DFT results

formula	symmetry	case	method	remark	result	expt.
monoclinic AuSbV₂O₇	C2	-	PBEsol	-	length of lattice vector a 7.366 Å; cell parameter along the b axis 8.772 Å; c 5.205 Å; lattice parameter β (conventional cell) 102.9 degrees	-
alpha-cristobalite germania	P4₁2₁2	-	PET-MAD-S 1.6 (machine-learned potential)	-	mean atomic volume 14.7 Å3/atom	GeO2 (P42/mnm): volume 9.23 Å³/atom (diffraction)
rhombohedral magnesium indium selenide	R3̄m	2D sheet, 2-layer slab	LDA	-	CBM depth below vacuum 5.19 eV	-
rhombohedral sodium yttrium fluoride	R3̄m	(112̄0) surface, slab thickness = 3.8 Å	HSEsol	-	E_vac − E_VBM 9.64 eV	-
orthorhombic Zn₂Al₃	Immm	(0 0 1) surface, slab thickness = 21.2 Å	optB88-vdW	-	density of states N(E) averaged over approximately EF ± 0.2 eV 0.358 states/eV per atom	-
trigonal LuYO₃	P3m1	(112̄0) surface, slab thickness = 7.2 Å	PBE	-	E_vac − E_VBM 4.48 eV	-
trigonal RhCo₂	P3̄m1	(101̄0) surface, slab thickness = 6.8 Å	SevenNet-0 (machine-learned potential)	-	surface energy 2.27 J m-2	-
rock-salt PbSe	Fm-3m	(001) surface, 12.2 Å film	LDA	-	E_vac − E_VBM 4.71 eV	-
rhombohedral Cu₃TaSeS₃	R3m	-	PBE	-	theoretical band-gap energy 1.80 eV	-
trigonal In₃Ga₃As₄Sb₂	P3m1	antimony-site germanium (Ge_Sb) (next to 4 Ga), substituted fraction x = 1/6	PBEsol	-	length of lattice vector a 4.240 Å; c 20.86 Å; average bond length at the dopant site (4 nearest neighbors) 2.437 Å; ΔV/V (per-atom volumes) -1.510 %	-
rhombohedral ordered Sn₀.₉Si₀.₁	R3m	tin-site aluminum (Al_Sn) (site 1 of 9), 3.7% Al doping	PBE+D3(BJ)	doubtful	density of states N(E) averaged over approximately EF ± 0.4 eV 0.138 states/eV per atom	-
trigonal GeCSi₂O₈	P3	-	PBE	-	formation energy from the elements -1.98 eV/atom	-
triclinic ordered Ge₀.₅Sn₀.₂₅Si₀.₂₅O₂	P1̄	-	HSE06@PBE	-	theoretical band-gap energy 3.28 eV	-
orthorhombic HfZr₃CN₃	Pmmm	hafnium-site titanium (Ti_Hf), substituted fraction x = 1/4	PBE	doubtful: it includes the strain energy of another functional's geometry	substitutional energy 0.42 eV	-
cubic perovskite rubidium cadmium trifluoride	-	rubidium-site barium (Ba_Rb), substituted fraction x = 1/8	r²SCAN+rVV10	doubtful: it includes the strain energy of another functional's geometry	substitutional energy -1.10 eV	-
B6AsN5	P31m	-	GFN1-xTB (tight binding)	-	electron effective mass 1.78 m_e	-
β-Ti₃Au	Pm3̄n	-	r²SCAN	-	density of states N(E) averaged over approximately EF ± 0.4 eV 1.000 states/eV per atom	-
monoclinic ordered Cd₀.₅Zn₀.₅O	Cm	zinc-site manganese (Mn_Zn), ε_biaxial = +3%, strain plane (101̄0) in the ordered-cell basis, Mn doping level 25%	PBE	-	length of lattice vector a 5.731 Å; cell parameter along the b axis 3.520 Å; c 6.119 Å; average bond length at the dopant site (4 nearest neighbors) 2.050 Å; ΔV/V (per-atom volumes) 0.384 %	-
monoclinic MoReS₄	Cm	2D sheet, 1-layer slab	PBE+D3(BJ)	-	density of states N(E) averaged over approximately EF ± 0.2 eV 0.506 states/eV per atom	-
NbSiC2	R3m	(11-20) surface, 8.0 Å film	r²SCAN+rVV10	-	theoretical band-gap energy 0.00 eV	-
2H-tungsten telluride	-	-	rev-vdW-DF2	-	length of lattice vector a 3.536 Å; c 14.10 Å	-
HfTiO4	I-4m2	-	r²SCAN	-	theoretical band-gap energy 2.67 eV	HfTiO4 (orthorhombic, Pbcn): optical gap 3.42 eV (film, annealed, indirect allowed transition, XPS Hf:Ti 0.38:0.62, optical absorption)
HfZr3O8	Amm2	neutral Hf-on-Zr antisite (site 1 of 2), 24-atom cell	r²SCAN	-	average outward displacement of the defect's nearest neighbors -0.024 Å; maximum host-atom displacement Δr_max 0.025 Å	-
rhombohedral ordered GaSe₀.₅S₀.₅	R3m	neutral sulfur-site vacancy (V_S), 52 atoms per supercell	HSE06	-	theoretical maximum gap around the Fermi energy 1.349 eV; theoretical occupied-unoccupied gap 1.349 eV	-
trigonal SnGe₇Si₄	P3m1	silicon-site boron (B_Si) (next to 1 Si and 3 Sn), substituted fraction x = 1/12	PBEsol	-	theoretical occupied-unoccupied gap 0.000 eV	-
trigonal ordered Sn₀.₅Ge₀.₂₅Si₀.₂₅	P3m1	tin-site indium (In_Sn) (next to 1 Si and 3 Sn), 25% In doping	PBE	-	theoretical occupied-unoccupied gap 0.000 eV	-
BaAg2TiS4	I222	neutral Ba vacancy, 32-atom cell, from the pure elements	LDA	-	formation energy 5.96 eV	-
hexagonal SnAl₂	P6₂22	(0001) surface, slab thickness = 13.0 Å	PBE+D3(BJ)	-	density of states N(E) averaged over approximately EF ± 0.2 eV 0.470 states/eV per atom	-
CoAgCu	I4mm	(110) surface, 7.4 Å film	LDA	-	magnetization M 0.53 μ_B/atom	-
Al6AsP2Sb3	Pmm2	-	PET-OMat-S (machine-learned potential)	-	formation energy from the elements -0.32 eV/atom	-
Mo2WO9	P-3m1	-	r²SCAN	-	max. Γ phonon freq. (computed cell) 1032 cm^-1	-
orthorhombic Ga₂Al₆SiN₇	Fmm2	close dopant pair	MACE-MPA-0 (machine-learned potential)	-	pair interaction energy E_int (negative values indicate attraction) -1.981 eV	-